CaMg5N6O2Ta2 in Pc, no. 7 / DFT-r2SCAN / mean atomic volume 10.6 Å³/atom
LiBiSe2 in I41/amd / r2SCAN+rVV10 / mean atomic volume 24.1 Å³/atom
GaHY in Cmcm, no. 63 / vdW-DF-cx / mean atomic volume 15.4 Å³/atom
cubic Laves phase Co2Y / DFT-r2SCAN / mean atomic volume 15.4 Å³/atom [lab value: volume 15.65 Å³/atom (diffraction)]
Ge2PbSnTe4 in R3m, no. 160 / r2SCAN+rVV10 / mean atomic volume 30.0 Å³/atom
AsCuSeTe in P2_1/m, no. 11 / r2SCAN+rVV10 / mean atomic volume 24.9 Å³/atom
GeO4Pd in P2/m, no. 10 / DFT-r2SCAN / mean atomic volume 10.0 Å³/atom
CaS3Y2 in C2/m, no. 12 / DFT-r2SCAN / mean atomic volume 21.6 Å³/atom
Be4BN2 in R-3m / DFT-r2SCAN / mean atomic volume 7.0 Å³/atom
CdMg2Sb6Sr3Zn3 in P2/m, no. 10 / DFT-r2SCAN / mean atomic volume 28.9 Å³/atom
O26SbTa3Zr8 in C2, no. 5 / DFT-r2SCAN / mean atomic volume 10.8 Å³/atom
AlBiMnO5 in Pbam, no. 55 / r2SCAN+U / mean atomic volume 11.1 Å³/atom
In2S4Sc in P1, no. 1 / r2SCAN+rVV10 / mean atomic volume 22.9 Å³/atom
ClInSe in Pnnm, no. 58 / HSE06+D3 / mean atomic volume 27.3 Å³/atom
S2Sc3Te2 in C2/m, no. 12 / DFT-r2SCAN / mean atomic volume 23.8 Å³/atom
Ba2CuGa3 in P-6m2 / r2SCAN+rVV10 / mean atomic volume 27.3 Å³/atom
Al2MgN11Zr7 in Cm, no. 8 / DFT-r2SCAN / mean atomic volume 12.3 Å³/atom
AlO3Sc in P6_3/mmc, no. 194 / DFT-HSE06 / mean atomic volume 10.3 Å³/atom [lab value: AlO3Sc (Pnma): volume 9.30 Å³/atom (283 K, diffraction)]
MnSn(BO3)2 in R-3 / r2SCAN+U / mean atomic volume 10.1 Å³/atom [lab value: volume 10.15 Å³/atom (diffraction)]
As2Ge3Pt4Te3 in R3, no. 146 / r2SCAN+rVV10 / mean atomic volume 19.9 Å³/atom
CdMg3O4 in Pmn2_1, no. 31 / DFT-HSE06 / mean atomic volume 12.8 Å³/atom
InNbS2 in P-6m2, no. 187 / DFT-r2SCAN / mean atomic volume 20.8 Å³/atom
N2TiZr in R-3m, no. 166 / DFT-r2SCAN / mean atomic volume 10.8 Å³/atom
CSSc2 in R-3m, no. 166 / DFT-r2SCAN / mean atomic volume 15.2 Å³/atom
Mg3Si4Y in Amm2, no. 38 / DFT-r2SCAN / mean atomic volume 19.8 Å³/atom
CaGe5P6Se18 in P1, no. 1 / r2SCAN+rVV10 / mean atomic volume 25.1 Å³/atom
Cd3In in R-3m / r2SCAN+rVV10 / mean atomic volume 22.5 Å³/atom
TlBa2Hg2V3O12 in I41/acd / DFT-r2SCAN / mean atomic volume 15.7 Å³/atom
FeLiP in P4/nmm, no. 129 / DFT-PBEsol / mean atomic volume 12.9 Å³/atom
CoGePa in Pnma, no. 62 / DFT-r2SCAN / mean atomic volume 18.3 Å³/atom
AgAlBe2Te4 in I-4, no. 82 / r2SCAN+rVV10 / mean atomic volume 26.0 Å³/atom
Al8Fe3Mg9O48Si12 in C2, no. 5 / r2SCAN+U / mean atomic volume 9.4 Å³/atom